In experiments on unstrained Mn5O8 (C2/m), the volume is 10.42 Å³/atom (diffraction). With PBEsol, we obtain for monoclinic Mn₅O₈ (manganese oxide) (C2/m) (-1% biaxial strain in the (001) plane) (remark: doubtful: this method may have relaxed the cell to another structure than the given one) an atomic volume of 9.9 A^3/atom. With LDA, we obtain for a sheet of GeSe (remark: without LO-TO splitting) a highest optical phonon frequency at Γ of 248 cm⁻¹. With SevenNet-0 (machine-learned potential), we obtain for trigonal BCMo₄P₂ (P3̄m1) a formation energy per atom of -0.52 eV atom⁻¹. With PBE, we obtain for tetragonal C₇PbSi₆ (I4̄m2) (remark: doubtful) a harmonic average of the effective mass of holes over crystal directions of 0.820 m₀.